Calculated properties

Within r²SCAN, a (11-20)-oriented surface of InAl2BP4 (P3m1, trigonal) (5.6 Å film) is found to have an ionization potential of 5.3 eV.
A (11-20)-oriented surface of GaAl2AsSb2 (P3m1, trigonal) (6.4 Å film) was studied in HSE06@PBE, where its ionization potential equals 5.3 eV.
The (010) surface of LuScAlN3 (Imm2) (9.0 Å film) was studied in HSE06, where its ionization potential equals 4.2 eV.
Within PW91, a (11-20)-oriented surface of Li2HCl (R-3m, rhombohedral) (15.0 Å film) is found to have an ionization potential of 5.5 eV.
A (010)-oriented surface of Ge5Si (Imm2, orthorhombic) (18.2 Å film, hydrogen-capped) was studied in HSE03, where its ionization potential equals 4.6 eV.
Within PBE0@PBE, a (11-20)-oriented surface of 2H-AlP (11.7 Å film) is found to have an ionization potential of 6.6 eV.
Within r²SCAN+D3(BJ), the (11-20) surface of 2H-ScCuO2 (P63/mmc) (8.1 Å film) is found to have an ionization potential of 4.2 eV.
A (11-20)-oriented surface of ordered Ga0.6Al0.4Sb (R3m, rhombohedral) (4.4 Å film) was studied in PBE, where its ionization potential equals 4.9 eV.
A (11-20)-oriented surface of wurtzite AlN (6.3 Å film) was studied in PBEsol, where its ionization potential equals 5.9 eV. Measurements on AlN (P63mc) find an ionisation energy of 9.5 eV (air-exposed epitaxial film, unchanged after sputter and anneal, synchrotron ARUPS).
Within rev-vdW-DF2, a sheet of WMoSeTe3 (Pm) (1 layer) (remark: doubtful) is found to have an ionization potential of 5.2 eV.
Within r²SCAN, a (010)-oriented surface of Na3In2CoO6 (C2/m, monoclinic) (14.1 Å film) is found to have an ionization potential of 4.1 eV.
Within PBE, the (100) surface of Cd2ZnSe3 (I-4m2) (4.3 Å film) is found to have an ionization potential of 5.7 eV.
Within LAK, the (0001) surface of Ba3GaN3 (P63/m) (8.5 Å film) is found to have an ionization potential of 3.0 eV.
A 2D form of WSSe (P3m1, trigonal) (2 layers) was studied in r²SCAN+D3(BJ), where its ionization potential equals 4.7 eV.
Within PBEsol, a (110) slab of GaAs (about 8 Å thick) is found to have an ionization potential of 5.0 eV.
A (010) slab of PbTe (about 8 Å thick) was studied in PBEsol, where its ionization potential equals 4.7 eV.
A 2D form of InBr was studied in PBE, where its ionization potential equals 5.1 eV.
Within PBE, the (11-20) surface of Cd5STe4 (R3m) (8.9 Å film) is found to have an ionization potential of 5.0 eV.
The (010) surface of MgZn2O3 (Imm2) (19.4 Å film) was studied in PBE0@PBE, where its ionization potential equals 8.1 eV.
Within rSCAN, a (11-20)-oriented surface of HgCd2S2Se (P3m1, trigonal) (8.4 Å film) is found to have an ionization potential of 6.0 eV.
Within LAK, a (10-10) slab of AlAs (about 14 Å thick, with Sb for the outermost As) is found to have an ionization potential of 4.5 eV.
Within vdW-DF-C09, a (100)-oriented surface of tetragonal perovskite SrHfO3 (5.7 Å film) is found to have an ionization potential of 5.1 eV.
A (11-20)-oriented surface of SrZn2Sb2 (P-3m1, trigonal) (4.5 Å film) was studied in PBEsol, where its ionization potential equals 4.3 eV.
A (100)-oriented surface of ordered Sn0.25Ge0.75 (Pmn21, orthorhombic) (4.2 Å film, hydrogen-capped) was studied in LDA, where its ionization potential equals 5.5 eV.
Within LDA, a (110)-oriented surface of rocksalt MgO (8.9 Å film) is found to have an ionization potential of 4.6 eV. In experiments on MgO (Fm-3m), the ionisation energy is 6.7 eV (MIES).
A (0001)-oriented surface of GaAlO3 (R-3, rhombohedral) (8.9 Å film) was studied in HSE06@PBE, where its ionization potential equals 7.9 eV.
The (10-10) surface of alpha-NaS (P-62m) (11.1 Å film) was studied in PBEsol, where its ionization potential equals 3.8 eV.
A (110)-oriented surface of zincblende InP (F-43m, cubic) (4.2 Å film) was studied in HSE06@PBE, where its ionization potential equals 5.8 eV. In experiments on it, the ionisation energy is 5.69 eV (zincblende, (110) face, 300 K, photoemission).
Within HSE06@PBE, a sheet of 3R-MoS2 (R3m) (1 layer) is found to have an ionization potential of 6.1 eV. As measured, MoS2 (2H monolayer, P63/mmc) has an ionisation energy of 6.02 eV (monolayer, UPS).
The (001) surface of MgZr2O5 (Cmcm) (10.4 Å film) was studied in PBE+rVV10L, where its ionization potential equals 5.4 eV.
A (10-11)-oriented surface of C (R-3, rhombohedral) (4.0 Å film, hydrogen-capped) was studied in r²SCAN+D3(BJ)-ATM, where its ionization potential equals 4.7 eV.
A 2D form of ordered InSe0.5S0.5 (P3m1, trigonal) (2 layers) was studied in PBE+D3(BJ), where its ionization potential equals 5.7 eV.